When Ta2GaB in P63/mmc is calculated with PBEsol, the B_0 is 189 GPa.
When La2MgSr in #225 is calculated with optB88-vdW, the V/N is 35.7 A^3/atom.
We ran GFN1-xTB (tight binding) on ordered Sn0.25Si0.25Ge0.5 in #156 (+2% biaxial strain parallel to (0001)) and found that its strain energy is 7.394 meV atom⁻¹ and its average of the two in-plane principal stresses (tension taken as positive) is 2.268 GPa.
When P4Se3O4 in Amm2 is calculated with PBEsol, the formation energy is -0.59 eV atom⁻¹.
When PPtY2 in #38 is calculated with HSE06 (remark: without LO-TO splitting), the highest optical phonon frequency at Γ is 245 1/cm.
When YVO4 in I41/amd is calculated with HSE06, the calculated electronic band gap is 4.44 eV. When it is measured, the band gap is 3.8 eV (zircon, single crystal, optical absorption and reflectance).
When CsSrP in R-3m is calculated with PBEsol, the C33 is 43.02 GPa, the C44 is 9.24 GPa, the isotropic Poisson ratio (VRH) is 0.348, the longitudinal sound velocity v_l (polycrystalline) is 2.978 km s⁻¹, the transverse elastic wave velocity in the polycrystal is 1.438 km s⁻¹ and the Debye temperature Θ_D from the average sound velocity is 142.7 K.
When Co2AuSn2 in P3m1 (at 3 GPa) is calculated with r2SCAN, the average DOS within approximately ±0.2 eV of the Fermi level is 0.713 states/eV per atom, the DOS spin polarization near E_F is -58.45 % and the largest local spin magnetic moment μ_spin is 1.374 Bohr magnetons.
When K4TeSe in P4/mmm is calculated with r2SCAN, the V/N is 41.6 A^3/atom.
We ran r2SCAN on Lu2Si2O7 in C2/m and found that its calculated electronic band gap is 5.28 eV. Experimentally, it has an optical gap of 7.15 eV (10 K, exciton peak in synchrotron VUV luminescence excitation).
When ordered Si0.5Ge0.5O2 in #1 (ε_biax = +1% in the (100) plane, all other strains zero) is calculated with PBEsol, the frequency of the lowest Γ-point optical mode (negative values denote imaginary frequencies) is 60.02 1/cm, the average high-frequency dielectric constant is 2.767 and the directionally averaged long-wavelength refractive index is 1.663.
We ran LDA on BrF2Na in #194 and found that its electron effective mass is 0.75 m_e.
When Ge3O8Pb in #10 is calculated with r2SCAN+rVV10, the electron effective mass is 0.21 m_e.
We ran PBEsol on AgAl3Ti2 in #65 (-0.75% biaxial strain parallel to (010)) and found that its average DOS within approximately ±0.2 eV of the Fermi level is 0.488 states/eV per atom, its strain energy is 1.172 meV atom⁻¹ and its average of the two in-plane principal stresses (tension taken as positive) is -1.641 GPa.
We ran r2SCAN on As4Ca2Ga2Sr in #12 and found that its frequency of the lowest Γ-point optical mode (negative values denote imaginary frequencies) is 76.70 1/cm.
We ran PBEsol0+SOC on PbSeTeZn in #156 (cell parameters taken from CdZnSeTe) and found that its calculated minimum direct energy gap is 1.461 eV.
We ran DSH on BaGa2Se6Si in #1 and found that its calculated electronic band gap is 3.59 eV. As measured, BaGa2Se6Si (trigonal, R3) has a band gap of 2.88 eV.
We ran PBEsol on PtTe5 in #10 ([010]–[100] shear strain: +1.12%) and found that its average DOS within approximately ±0.2 eV of the Fermi level is 0.317 states/eV per atom, its strain energy is 0.419 meV atom⁻¹ and its τ is 0.427 GPa.
We ran LDA on Hg3As2Cl2 in P-1 and found that its V/N is 26.6 A^3/atom.
When InZnGaAl2 in I4mm is calculated with PBEsol, the average DOS within approximately ±0.2 eV of the Fermi level is 0.363 states/eV per atom, the direction-averaged Drude plasma frequency is 7.491 eV, the Drude plasma frequency for light polarized in the basal plane is 8.057 eV, the Drude plasma energy ħω_p along the c axis is 6.206 eV, the orientation-averaged ρλ product is 10.28 10⁻¹⁶ Ω m² and the in-plane ρλ product is 9.218 10⁻¹⁶ Ω m².
When AuGaMgSr in #160 is calculated with PBEsol (remark: doubtful), the average Fermi velocity is 4.824 10⁵ m/s.
We ran r2SCAN on Pb4S3Se2Sn in #44 (ε_biax = -3% in the (100) plane, all other strains zero) and found that its calculated electronic band gap is 0.00 eV.
We ran HSE06 on NbVW2 in #225 and found that its average DOS within approximately ±0.2 eV of the Fermi level is 0.630 states/eV per atom and its average Fermi velocity is 7.164 10⁵ m/s.
We ran HSE06 on rock-salt ScSe in #225 (+1.5% biaxial strain parallel to (110)) and found that its V/N is 20.4 A^3/atom. When unstrained ScSe (Fm-3m) is measured, the volume is 20.09 Å³/atom (diffraction).